Simulation summary

[PET-MAD-S 1.6 (machine-learned potential)] corundum-type In2O3 [R-3c]: atomic volume = 12.7 Å³/atom [expt.: volume 12.61 Å³/atom (diffraction)]
[r2SCAN] TiSiC2 [P3m1], (0001) biaxial strain, ε = +3%: harmonic mean of the directional hole effective masses = 5.115 mₑ
[WC] CoPt2Ni [P3m1], (0001) biaxial strain, ε = +1.5%: magnetic moment per atom = 0.82 μB per atom
[rev-vdW-DF2] MgSn2GeO4 [Cm]: unit-cell parameter a = 5.446 Å, unit-cell edge length b = 5.428 Å, c-axis lattice parameter = 9.525 Å, volumetric mass density = 4.867 g/cm^3, average nearest-neighbor distance = 2.033 Å, conventional unit-cell parameter β = 105.1 °
[PBEsol] Ga2BP3 [Imm2]: me* = 0.33 mₑ
[RPBE] YInN2 [P4/mmm] (remark: doubtful): density of electronic states g(E) within roughly 0.2 eV on either side of the Fermi level = 0.039 states/eV per atom
[LAK] AuCoSn2 [R3]: theoretical Eg = 0.00 eV
[GW (G0W0 from PBE)] AgPO3 [R3m]: theoretical direct band gap = 3.516 eV
[SevenNet-0 (machine-learned potential)] rhombohedral KNbO3 [R3m], at 6 GPa: atomic volume = 13.0 Å³/atom [expt.: KNbO3 (P4mm) at ambient pressure: volume 12.98 Å³/atom (diffraction)]
[SevenNet-0 (machine-learned potential)] Ba3ZrSn2O9 [P4/mmm], under biaxial strain of +2.4% in the (001) plane, other dimensions fixed: elastic strain energy = 16.95 meV/atom, mean in-plane normal stress in the tension-positive convention = 7.133 GPa
[LDA] GaTaAs2Br2 [Pm]: harmonic mean of the directional hole effective masses = 0.571 mₑ
[PBEsol] BaAl2ZrO6 [R32], at 4 GPa: unit-cell parameter a = 5.300 Å, c-axis lattice parameter = 12.96 Å, volumetric mass density = 5.980 g/cm^3, average nearest-neighbor distance = 1.978 Å, minimum distance from Ba to its nearest neighbors = 2.469 Å, largest Ba–ligand distance in the first coordination shell = 2.831 Å
[PBEsol] α-tungsten trioxide [P4/nmm]: elastic stiffness c33 = 240.2 GPa, elastic stiffness c44 = 60.80 GPa, Poisson's ratio from the Hill-averaged bulk and shear moduli = 0.273, longitudinal acoustic velocity (polycrystalline average) = 6.812 km s⁻¹, polycrystalline transverse sound velocity = 3.806 km s⁻¹, Debye temperature ΘD from the average sound velocity = 524.1 K [expt.: WO3 (phase not stated): Debye temperature 380 K (1 to 55 K, calorimetric, heat capacity)]
[HSE06] cubic potassium hexachlorostannate [Fm-3m]: theoretical direct band gap = 3.729 eV
[PBE] CoZnO2 [P3m1], antiferromagnetic order between adjacent (10-10) planes (remark: doubtful): density of electronic states g(E) within roughly 0.4 eV on either side of the Fermi level = 0.207 states/eV per atom
[optB88-vdW] NbWS3Te [Pm], (001) biaxial strain, ε = -0.5% (remark: doubtful): density of electronic states g(E) within roughly 0.4 eV on either side of the Fermi level = 0.512 states/eV per atom